Simulation summary

According to DFT-r2SCAN, BeAg2TiSe4 (I-4) has an a-axis length of 5.856 angstrom, a cell parameter along the c axis of 10.88 angstrom, a density ρ of 5.240 g/cc, a mean nearest-neighbor separation of 2.363 angstrom, a distance from selenium to the closest atom in its first coordination shell of 2.238 angstrom and a longest Se bond length in the first coordination shell of 2.666 angstrom. According to PET-MAD-S 1.6 (machine-learned potential), CdHg₃SSe₃ (#6) has an E_f of -0.38 eV/atom. At the DFT-HSE06 level, Ir₂NiAgAl₄ intermetallic (#65) (remark: without LO-TO splitting) shows a highest optical phonon frequency at Γ of 407 cm⁻¹. According to DFT-r2SCAN, scandium vanadium fluoride (ScVF₆) (#225) has a density ρ of 2.847 g/cc, a mean nearest-neighbor separation of 1.939 angstrom, an a-axis length of 7.882 angstrom, a mean nearest-neighbour (NN) distance of vanadium for a coordination number of 6 of 1.929 angstrom and a mean nearest-neighbour (NN) distance of scandium for a coordination number of 6 of 2.012 angstrom. At the Stillinger-Weber (force field) level, cadmium mercury zinc selenide (Cd₃HgZn₃Se₇) (#160) shows a lowest q = 0 optical phonon frequency ν_opt (minus sign if imaginary) of 25.36 cm⁻¹. At the DFT-r2SCAN level, magnesium beryllium selenide (MgBeSe₂) (#122) shows a bulk elastic modulus of 64 GPa. According to r2SCAN+SOC, lanthanum zinc oxide (La₂ZnO₂) (#139) has a mean density of states in a window of roughly ±0.2 eV centred on EF of 0.502 states/eV per atom. According to optPBE-vdW, ScN (P42/mnm) has an ω_max(Γ) of the simulation cell of 647.3 cm⁻¹. According to HISS+SOC, Zn3Ga2 (P-3m1) (remark: without LO-TO splitting) has a highest optical phonon frequency at Γ of 181 cm⁻¹. At the DFT-PBEsol level, Au4Zn (I4/mmm) shows a bulk resistivity × MFP, c direction of 9.713 10⁻¹⁶ Ω m². At the DFT-r2SCAN level, Na2PbI4 (Cmmm) (-2.4% biaxial strain in the (001) plane) shows an atomic volume of 37.8 Å³ per atom. At the DFT-HSE06 level, Ca₂MgPAs (#36) (under biaxial strain of +2.4% in the (010) plane) shows a computed band gap Eg of 1.89 eV. According to DFT-PBEsol, TiCrRu₄Ir₂ intermetallic (#65) has a mean density of states in a window of roughly ±0.4 eV centred on EF of 0.971 states/eV per atom, a Voigt–Reuss–Hill shear modulus of 165.4 GPa, a Hill-averaged Young's modulus of 421.4 GPa, an ω_max(Γ) of the simulation cell of 252.3 cm⁻¹, a mixing energy relative to TiCrIr₆ and TiCrRu₆ in the P4/mmm structure of -32.81 meV atom⁻¹ and a Poisson's ratio (Voigt–Reuss–Hill average) of 0.274. According to DFT-r2SCAN, lanthanum vanadium oxide (LaVO₄) (#88) (remark: without LO-TO splitting) has a highest optical phonon frequency at Γ of 851 cm⁻¹. As measured, LaVO4 (monazite, P21/c) has a highest zone-centre phonon of 881 cm⁻¹ (infrared). At the DFT-PBEsol level, KLaO2 (P63/mmc) (remark: without LO-TO splitting) shows a highest optical phonon frequency at Γ of 433 cm⁻¹. According to PET-OMat-S (machine-learned potential), HfTa2 (P6/mmm) (remark: without LO-TO splitting) has a highest optical phonon frequency at Γ of 115 cm⁻¹.